According to DFT-PBEsol, cubic GeIn (F-43m, No. 216) (at a pressure of 4 GPa) has a cell volume per atom of 26.4 Å³/atom.
At the SevenNet-l3i5 (machine-learned potential) level, tetragonal CuInO2 (P4mm, No. 99) (remark: doubtful: it relaxed to a cell whose proportions differ from the given one's by over 8%) shows a cell volume per atom of 13.9 Å³/atom. Measurements on CuInO2 (R-3m) find a volume of 13.60 Å³/atom (diffraction).
According to PET-OMat-S (machine-learned potential), a freestanding sheet of SeSn (strained +1% along both in-plane axes) has an E_strain of 1.400 meV/atom and a mean in-plane 2D stress (positive = tensile) of 0.460 N/m.
At the SevenNet-0 (machine-learned potential) level, GeSiO4 (I-4m2) shows a cell volume per atom of 9.8 Å³/atom.
According to DFT-PBE, ScCo3B2 (P6/mmm) has a length of lattice vector a of 4.898 Å, a c of 2.957 Å, a calculated density of 6.577 g cm⁻³ and an average nearest-neighbour interatomic distance of 2.176 Å. Experimentally, it has a = 4.889 Å (298 K).
According to DFT-r2SCAN, a freestanding sheet of PSi (strained -2% along both in-plane axes) has an average nearest-neighbour interatomic distance of 2.246 Å, a thickness d from the bottommost to the topmost atom of 4.753 Å, a shortest Si nearest-neighbour distance of 2.244 Å and a d_max from Si to its first coordination shell of 2.353 Å.
According to DFT-PBE, tetragonal N4NbTi3 (P4/mmm, No. 123) (+1.2% axial strain in the [110] direction) has a ⟨ε_⊥⟩ of -0.206 %.
According to DFT (LDA), R8 Si (R-3, No. 148) has a transverse acoustic velocity v_T in polycrystalline form of 5.003 km s⁻¹ and a θ_D from elastic constants of 633.0 K. Experimentally, Si (Fd-3m) has a transverse speed of sound of 5.32 km/s (298 K, quasi-isotropic). Experimentally, Si (phase not stated) has a Debye temperature of 645 K (low temperature limit).
At the PBE+U level, monoclinic O8V3YZn (Cc, No. 9) shows a max. atomic spin moment m_s of 1.850 Bohr magnetons.
According to SevenNet-l3i5 (machine-learned potential), GdInO3 (C2/m) (remark: without LO-TO splitting) has a highest phonon wavenumber at q = 0 (without LO–TO splitting) of 608 cm^-1. Measurements on GdInO3 (P63cm) find a highest zone-centre phonon of 607 cm⁻¹ (powder, Raman scattering).
According to PBE+D3(BJ), trigonal HfS4Zr (P-3m1, No. 164) has a cell volume per atom of 21.7 Å³/atom.
At the LAK level, hexagonal Cu5W (P6322, No. 182) (at a pressure of 12 GPa) shows an electronic DOS in a window of about ±0.4 eV centered on the Fermi energy of 0.548 states/eV per atom.
At the DFT (LDA) level, LaHgAl3 (I4mm) (remark: doubtful) shows an electronic DOS in a window of about ±0.2 eV centered on the Fermi energy of 0.402 states/eV per atom.
According to DFT-PBE, WMoSe6 (P4/mmm) has a cell volume per atom of 30.2 Å³/atom.
According to DFT-PBE, orthorhombic AlInN2 (Pmc21, No. 26) has a cell volume per atom of 13.1 Å³/atom.
At the MACE-MPA-0+D3(BJ) (machine-learned potential) level, orthorhombic BaCaO6Ti2 (Imm2, No. 44) ((001) in-plane biaxial strain of +1%) shows a cell volume per atom of 12.4 Å³/atom.
According to MACE-MPA-0 (machine-learned potential), B1 LaN (+2.4% axial strain in the [001] direction) has an E_strain of 4.147 meV/atom and a stress along the uniaxial loading direction (positive for tension) of 2.869 GPa.
According to DFT (LDA), a freestanding sheet of BiInSnTe4 (strained +1.5% along both in-plane axes) (remark: doubtful) has an ionisation energy of 5.11 eV.
At the PBE+D3(BJ) level, monoclinic AlCl3 (C2/m, No. 12) (uniaxially strained by +1% along [010], zero transverse strain) shows a softest optical mode frequency at q = 0 (negative if unstable) of 112.6 cm^-1, a mean clamped-ion dielectric constant of 3.091 and a direction-averaged n(0) of 1.758. Experiment gives unstrained AlCl3 (C2/m) a refractive index of 1.56 (at 589 nm).
According to SCAN, trigonal LaO3Y (P3m1, No. 156) (+1.5% axial strain in the [0001] direction) has a cell volume per atom of 15.0 Å³/atom.
At the MACE-MPA-0+D3(BJ) (machine-learned potential) level, monoclinic S3Sb4Te3 (P2/m, No. 10) shows a bulk modulus of 30 GPa.
According to vdW-DF2, AlSb has a cell volume per atom of 32.8 Å³/atom. In the lab, AlSb (F-43m) shows a volume of 28.86 Å³/atom (diffraction).
At the DFT-PBEsol level, monoclinic Ge2Si4Ta3 (C2, No. 5) (+1% axial strain in the [100] direction) shows an electronic DOS in a window of about ±0.2 eV centered on the Fermi energy of 0.373 states/eV per atom.
At the DFT-PBEsol level, a freestanding sheet of HfSSe (using the MoSSe cell parameters) (remark: without LO-TO splitting) shows a highest phonon wavenumber at q = 0 (without LO–TO splitting) of 368 cm^-1.
At the DFT-PBEsol level, tetragonal Ba2HfO6Ru (P4/mmm, No. 123) ((001) in-plane biaxial strain of +1.6%) (remark: not the ground state) shows an electronic DOS in a window of about ±0.2 eV centered on the Fermi energy of 0.376 states/eV per atom, a spin polarization around the Fermi energy of -15.75 %, a max. atomic spin moment m_s of 1.286 Bohr magnetons and a half-trace of the in-plane stress tensor (compression negative) of 4.628 GPa.
At the RPBE level, beta-NaFeO2-type MgN2Si ((010) in-plane biaxial strain of +2%) shows a hole eff. mass (directional harmonic avg.) of 1.496 mₑ.
According to PET-MAD-S 1.6 (machine-learned potential), SnGe2N4 (Imma) (+1.5% biaxial strain in the (001) plane) has a cell volume per atom of 11.2 Å³/atom.
According to DFT-PBEsol, Co2Ni3Si10 (R-3m) (-0.8% biaxial strain in the (0001) plane) has a cell volume per atom of 12.6 Å³/atom.
At the DFT (LDA) level, a freestanding sheet of CdCl4Mg shows a computed E_g^dir of 4.147 eV.
At the DFT (LDA) level, monoclinic CaNa2O4Sn (C2/m, No. 12) ((010) in-plane biaxial strain of +1.6%) shows a half-trace of the in-plane stress tensor (compression negative) of 2.838 GPa.
According to DFT-r2SCAN, rhombohedral AuCuO2 (R-3m, No. 166) has an electronic DOS in a window of about ±0.2 eV centered on the Fermi energy of 0.456 states/eV per atom and an average Fermi velocity of 3.471 10⁵ m/s.
At the SCAN level, orthorhombic O8SiZr3 (Amm2, No. 38) (remark: doubtful: it includes the strain energy of another functional's geometry) shows a ΔH_f of -3.40 eV per atom.